| compound | space group | case | method | remark | result | lab value |
|---|---|---|---|---|---|---|
| Bi1 Ca3 H4 | P4/mmm | - | r²SCAN | - | magnetic moment 0.0 μB/atom | - |
| LiGaAs2O7 | C2 | - | HSE06 | - | calculated lowest direct bandgap 5.17 eV; density 4.50 g/cm³; E_hull (compound itself excluded from the hull) 12 meV atom⁻¹ | LiGaAs2O7 (monoclinic): density 4.543 g/cm³ (X-ray density from lattice parameters) |
| Be2 Cs2 O3 | P2₁/c | - | HSE06 | - | calculated lowest direct bandgap 5.02 eV | - |
| Pt2 Sb1 Sn1 | P-6m2 | - | r²SCAN | - | formation energy -0.5 eV atom⁻¹ | - |
| Br5 Cl1 Ge1 | P1 | - | rev-vdW-DF2 | - | mean atomic volume 34 Å³/atom | - |
| mitrofanovite Pt3Te4 | R-3m | element: Te | r2SCAN, initial state alone | - | mean initial-state Te 3d5/2 core-level binding energy 572.74 eV; largest initial-state Te 3d5/2 core-level shift between any two sites 0.01 eV | - |
| Ag3 Cs3 Sb2 | R-3m | temperature: 600, doping: 19 | scattering in proportion to the density of states in PBEsol | - | n-type Seebeck coefficient S (10¹⁹ cm⁻³, 600 K, DOS-proportional scattering) -244 uV/K; Seebeck coefficient at 600 K and a hole concentration of 10¹⁹ cm⁻³ (scattering rate proportional to the DOS) 462 uV/K | - |
| Sc1 Se4 Zr2 | Cmmm | - | r²SCAN | - | mean atomic volume 23 Å³/atom | - |
| Ga2 I4 Sn1 | C2/m | - | r2SCAN+rVV10 | - | density 4.83 g/cm³; E_hull (compound itself excluded from the hull) 91 meV atom⁻¹; cohesive energy E_c 2.56 eV atom⁻¹ | - |
| β-cristobalite silicon(IV) oxide | I-42d | - | r²SCAN | - | mean atomic volume 15 Å³/atom | SiO2 (P3221): volume 12.55 Å³/atom (diffraction) |
| Cu1 K1 Se3 Zr1 | Cmcm | - | r2SCAN+rVV10 | without LO-TO splitting | highest-frequency Γ mode without LO–TO splitting 236 cm⁻¹ | - |
| Au1 Bi1 O3 | P-1 | - | r2SCAN+D4 | - | formation energy -0.7 eV atom⁻¹ | - |